{"compound": "ZrPd6Ge3Si3", "space_group": "P-6m2", "method": "DFT-PBEsol", "E_form [eV atom⁻¹]": -0.46}
{"compound": "rhombohedral LiGaSn2O6", "space_group": "R3, rhombohedral", "method": "revPBE+D3(BJ)", "calculated minimum direct energy gap [eV]": 2.034}
{"compound": "beta′-AgMg", "method": "PET-OMAD-S (machine-learned potential)", "compression modulus [GPa]": 67, "measured": "bulk modulus = 66 GPa"}
{"compound": "tetragonal Ba2SnPbO6", "space_group": "P4/mmm, tetragonal", "system": "P4/mmm configuration, 67% heteroatomic pairs", "method": "MACE-MPA-0 (machine-learned potential)", "ΔE relative to the Fm-3m configuration [meV/atom]": 2.661}
{"compound": "cubic Mg3Bi", "space_group": "Pm-3m, cubic", "method": "DFT (r2SCAN)", "ρ [g/cc]": 4.896, "average nearest-neighbor distance ⟨dNN⟩ [angstrom]": 3.233, "lattice parameter a [angstrom]": 4.572, "mean distance between the bismuth site and the 12 closest atoms [angstrom]": 3.233}
{"compound": "hexagonal ZnTe", "space_group": "P6422, hexagonal", "method": "Stillinger-Weber (force field)", "remark": "doubtful: it relaxed to a cell whose proportions differ from the given one's by over 8%", "Hill shear modulus [GPa]": 16.69, "polycrystalline Young's modulus (Hill) [GPa]": 46.16, "ΔE relative to the ZB phase [meV/atom]": 359.9, "ν (Hill average)": 0.383, "longitudinal acoustic velocity (polycrystalline average) [km/s]": 3.831, "transverse sound velocity vt of the polycrystalline aggregate [km/s]": 1.671, "measured": "ZnTe (F-43m): shear modulus = 23.4 GPa, Poisson's ratio = 0.3 (isotropic average of measured elastic constants), longitudinal speed of sound = 3.8 km/s (298 K); ZnTe (zincblende, F-43m): Young's modulus = 64 GPa (isotropic polycrystal average)"}
{"compound": "monoclinic GeSiN2O", "space_group": "Cm, monoclinic", "method": "DFT-PBE", "average volume per atom [Å3/atom]": 13.1}
{"compound": "MoSi2-type Au2Al", "space_group": "I4/mmm, tetragonal", "system": "ε_[001] = -2%, uniaxial", "method": "EAM (force field)", "strain energy [meV/atom]": 0.974, "stress along the uniaxial loading direction (positive for tension) [GPa]": -1.004}
{"compound": "orthorhombic ZrSiO4", "space_group": "Cmmm, orthorhombic", "method": "PW91", "calculated Eg [eV]": 1.41, "measured": "ZrSiO4 (phase not stated): band gap = 6.5 eV (approximate)"}
{"compound": "D022 Ni3Ta", "method": "DFT-PBEsol", "calculated Eg [eV]": 0.00}
{"compound": "rhombohedral MgCdSn2O6", "space_group": "R3, rhombohedral", "method": "DFT-PBE", "me* [mₑ]": 0.22}
{"compound": "monoclinic TiSiO4", "space_group": "P2/c, monoclinic", "method": "rVV10", "remark": "doubtful", "me* [mₑ]": 2.17}
{"compound": "Ti4WC5", "space_group": "R-3m", "system": "+1% uniaxial strain along [0001]", "method": "DFT-PBE", "density of electronic states g(E) within roughly 0.2 eV on either side of the Fermi level [states/eV per atom]": 0.231}
{"compound": "In3AlGa2Se6", "system": "atomically thin sheet, biaxial in-plane strain ε = +2.4%", "method": "PW91", "remark": "doubtful", "ionisation energy [eV]": 5.78}
{"compound": "trigonal Ge7SiC8", "space_group": "P3m1, trigonal", "method": "rev-vdW-DF2", "lattice parameter a [angstrom]": 2.989, "lattice parameter c [angstrom]": 26.69, "ρ [g/cc]": 5.085, "average nearest-neighbor distance ⟨dNN⟩ [angstrom]": 1.891, "d_min(Si–first shell) [angstrom]": 1.834, "longest Si–X distance (X = first-shell neighbor) [angstrom]": 1.910}
{"compound": "tetragonal NaAuRe2O8", "space_group": "I-4, tetragonal", "system": "at a pressure of 3 GPa", "method": "DFT-PBEsol", "average volume per atom [Å3/atom]": 12.9}